First-principles data

We ran Boltzmann transport with scattering in proportion to the density of states (r²SCAN's bands fitted to HSE06's, with spin-orbit coupling) on kochkarite (PbBi4Te7) [#164] (temperature: 600, bands: hse06) and found that its thermoelectric power of the undoped compound at 600 K, with relaxation time inversely proportional to the density of states is 6 uV/K.
We ran r²SCAN+U on YCrGeO5 [Pbam] (remark: without LO-TO splitting) and found that its highest optical phonon frequency at Γ is 867 cm^-1.
We ran HSE06 hybrid DFT on cubic GeTe and found that its HSE06 minimum same-k energy spacing from the lowest conduction band to the next near the conduction band minimum (up to 5 eV) is 0.15 eV.
When V12AuGa3 [#47] is calculated with DFT (PBEsol), the net magnetization is 0.00 μ_B/atom.
When Bi6ZrO12 [R-3] is calculated with HSE06 hybrid DFT, the average volume per atom is 15.3 A^3/atom.
When 3R-ZrCl2 is calculated with HSE06+D3, the average volume per atom is 20.3 A^3/atom. In the lab, ZrCl2 (R3m) shows a volume of 21.33 Å³/atom (diffraction).
We ran r²SCAN, from the Fermi surface on NiAs-type AlP and found that its average Drude plasma frequency is 3.10 eV.
When HgCdSeS [#160] (temperature: 300, mass of: Hg, mass: 24.3) is calculated with Boltzmann equation in r²SCAN, with Hg's mass set to 24.3, the mean fractional linewidth ⟨Γ/ω⟩ at T = 300 K from the phonon BTE (r2SCAN, one element assigned a different mass) is 9.67 %.
When Ba(BrO3)2 [#43] is calculated with r²SCANh, of the electrons alone, at long wavelengths, the birefringence δ is 0.054 and the index of refraction is 1.642.
When the (102) surface plane of chalcopyrite CdGeAs2 [#122] is calculated with r²SCAN+rVV10, the specific surface energy is 0.72 J/m^2.
When Cr2Se3 [#163] is calculated with r2SCAN meta-GGA, the maximum local magnetic moment is 3.03 μB, the net magnetization is 0.68 T, the abs((N_↑ − N_↓)/(N_↑ + N_↓)) at E_F is 100 % and the energy by which FM order is favored over the best competing order is 15 meV per magnetic atom. Experimentally, Cr2Se3 (R-3) has an ordered moment of 2.6 μB (for Cr, 6.5 K, quoted from the magnetic structure study of Adachi et al.).
When ZrFe3Si2 [#59] is calculated with r2SCAN meta-GGA, the average volume per atom is 13.7 A^3/atom.
When Zn2GaO2N [#36] is calculated with derived from AMSET without the carriers' screening of phonons (r²SCAN's bands fitted to HSE06's, with spin-orbit coupling), and from the phonons' Boltzmann equation (r²SCAN), the ZT_max (n-type, T = 600 K, κ_ph scaled from 300 K) is 0.0098.
When CrGeO4 [#109] is calculated with r2SCAN meta-GGA, the ρ_calc is 5.58 g/cm3, the ΔE vs. competing phases is 26 meV/atom and the E_coh per atom is 5.10 eV atom⁻¹.
When the (100) surface plane of SrAl2O4 [#14] is calculated with r2SCAN meta-GGA, the specific surface energy is 1.28 J/m^2.
We ran HSE06 hybrid DFT on RbCdScTe3 [#63] and found that its calculated energy band gap is 1.79 eV.
When TaNb4C5 [#71] is calculated with r²SCAN, intrinsic part, bands filled at 300 K (remark: two meshes differ by 27), the collinear spin Hall conductivity from r2SCAN with spins parallel to the spin current is 54 ħ/e S/cm.
When SrZnB2O5 [C2] is calculated with HSE06 hybrid DFT, the calculated min. direct gap is 6.05 eV.
When the (10-1) surface plane of Hf3CuSi3 [#12] is calculated with r2SCAN meta-GGA, the specific surface energy is 2.16 J/m^2.
We ran r²SCAN+rVV10 on the (110) surface of Ca3Ti2O7 [Cmc21] and found that its specific surface energy is 1.29 J/m^2.
When In5As3S3 [#25] is calculated with Boltzmann equation in r²SCAN, the Wigner coherence term as a fraction of the total lattice thermal conductivity at 300 K (r2SCAN, Boltzmann transport) is 1.60 %, the mean fractional phonon linewidth at T = 300 K from r²SCAN Boltzmann transport calculations is 1.79 % and the directionally averaged lattice contribution to the thermal conductivity at 300 K (DFT, r2SCAN) is 4.96 W/(m·K).
When TaRu2Zn [#225] is calculated with r2SCAN meta-GGA, the calculated energy band gap is 0.00 eV.
When CaGeN [#129] is calculated with Boltzmann equation in r²SCAN (remark: without scattering by electrons; metallic, and in good metals electrons carry most of the heat; the lattice part leaves out scattering by electrons, so may be too high), the electronic thermal conductivity at 300 K from the Wiedemann–Franz law (r2SCAN) is 34.00 W/(m·K), the κ_L,max/κ_L,min (r2SCAN, 300 K) is 1.15, the lowest directional κ_L at 300 K (r2SCAN) is 5.96 W/(m·K) and the average lattice thermal conductivity at 300 K from the Boltzmann transport equation with r2SCAN is 6.26 W/(m·K).
When CuBe2GaS4 [I-42m] is calculated with strained cells' levels (r²SCAN, without spin-orbit coupling), the deformation potential E_def of the valence band is 0.9 eV.